At the PBE0 level, calcite-type barium carbonate shows a volume of 17.1 Å³/atom. In the lab, BaCO3 (Pnma) shows a volume of 15.23 Å³/atom (diffraction). According to DFT-r2SCAN, LuCd2F7 (Aem2) has a net moment of 0.00 μB/atom. At the DFT-r2SCAN level, LiSiBO4 (I-4, no. 82) shows a calculated least direct gap of 7.89 eV. According to DFT-r2SCAN, CrIrPt2 (P4/mmm, no. 123) has a density of 18.27 g/cm³, an energy above competing phases of 61 meV/atom, a cohesive energy of 5.74 eV/atom and a states at Fermi level of 1.06 per eV per atom. At the r2SCAN+U+rVV10 level, MnFeO2 (C2/m) shows a largest atomic moment of 4.23 μB, a magnetisation of 0.00 T and a lead of parallel spins over the best other order of -62 meV per magnetic atom. At the DFT-r2SCAN level, 6R-calcium disilicide shows a volume of 21.9 Å³/atom. When CaSi2 (P-3m1) is measured, the volume is 22.25 Å³/atom (diffraction). At the PBE+U level, Sr2NiIrO6 (C2/m) shows a largest atomic moment of 1.73 μB, a magnetisation of 0.00 T and a lead of parallel spins over the best other order of -32 meV per magnetic atom. At the DFT-HSE06 level, NaAsTe2 (Cc, no. 9) shows a calculated least direct gap of 1.51 eV. At the DFT-r2SCAN level, CaLuRu4Ge4 (P4/mmm, no. 123) shows a density of 8.55 g/cm³, an energy above competing phases of 3 meV/atom, a cohesive energy of 5.31 eV/atom and a states at Fermi level of 0.48 per eV per atom. At the DFT-PBE level, SmTl (Cmcm, no. 63) shows a volume of 29.3 Å³/atom. When SmTl (Pm-3m) is measured, the volume is 28.09 Å³/atom (diffraction). According to DFT-r2SCAN, Ir2MnGe (I4/mmm, no. 139) has a calculated band gap of 0.00 eV. At the r2SCAN+U level, CsMoCl3 (C2/c, no. 15) shows an energy of formation of -1.56 eV/atom. According to r2SCAN+rVV10, BiInO3 (Pna21) has a shear modulus of 50 GPa and a Young's modulus of 131 GPa. At the r2SCAN+U level, NaMn2Cl6 (C2/m) shows a net moment of 1.00 μB/atom. At the DFT-HSE06 level, Ba2ZnF6 (I4/mmm, no. 139) shows an energy of formation of -3.51 eV/atom. According to r2SCAN+U, LaBeFeO4 (P63, no. 173) has a largest atomic moment of 3.65 μB, a magnetisation of 0.00 T and a lead of parallel spins over the best other order of -7 meV per magnetic atom. According to HSE06+D3, La4O4Se3 (Amm2, no. 38) has a calculated least direct gap of 2.20 eV, a density of 6.41 g/cm³ and an energy above competing phases of -27 meV/atom. In the lab, it shows a band gap of 1.89 eV (diffuse reflectance) and a density of 6.18 g/cm³ (X-ray density). According to DFT-PBE, Sr4MnO5 (Pmmm, no. 47) has a density of 5.05 g/cm³, an energy above competing phases of 9 meV/atom, a cohesive energy of 5.08 eV/atom and a states at Fermi level of 0.10 per eV per atom. At the DFT-r2SCAN level, Li6YBi3 (P-3m1, no. 164) shows a net moment of 0.00 μB/atom. At the DFT-r2SCAN level, Be2MoN3 (P63/mmc) (remark: the magnetic order is undecided) shows a largest atomic moment of 0.26 μB, a magnetisation of 0.13 T, a size of the spin polarisation at Fermi level of 68 % and a lead of parallel spins over the best other order of 2 meV per magnetic atom. According to DFT-HSE06, Li5CuS3 (P3m1) has a calculated band gap of 3.19 eV. At the DFT-HSE06 level, ZrSn(BO3)2 (R-3) shows a calculated band gap of 4.59 eV. At the DFT-r2SCAN level, ThOs2 (Fd-3m, no. 227) shows a bulk modulus of 224 GPa. At the r2SCAN+U level, LaCeTeF4 (P63mc) shows an energy of formation of -3.89 eV/atom. At the LAK level, LiMgP (Fddd, no. 70) shows a net moment of 0.00 μB/atom. At the r2SCAN+U level, VAsO4 (Cmcm, no. 63) shows a largest atomic moment of 1.51 μB, a magnetisation of 0.00 T and a lead of parallel spins over the best other order of -22 meV per magnetic atom. At the DFT-r2SCAN level, Fe5O6F2 (Imm2, no. 44) shows an energy of formation of -1.76 eV/atom. At the DFT-PBE level, Y2Rh2In (P4/mbm, no. 127) shows a bulk modulus of 96 GPa. At the r2SCAN+D4 level, CuBr2 (C2/m) shows an energy of formation of -0.42 eV/atom. When it is measured, the formation enthalpy is -139 kJ/mol (298 K). According to r2SCAN+rVV10, Be4BP (I41/amd) has a density of 2.25 g/cm³, an energy above competing phases of 36 meV/atom, a cohesive energy of 4.37 eV/atom and a states at Fermi level of 0.01 per eV per atom. At the DFT-r2SCAN level, IrCuAu2Be2 (P4/mmm, no. 123) shows a shear modulus of 64 GPa and a Young's modulus of 172 GPa. At the DFT-r2SCAN level, LiTi4CrBi2 (I4/mcm, no. 140) shows a largest atomic moment of 1.82 μB, a magnetisation of 0.08 T, a size of the spin polarisation at Fermi level of 98 % and a lead of parallel spins over the best other order of 7 meV per magnetic atom.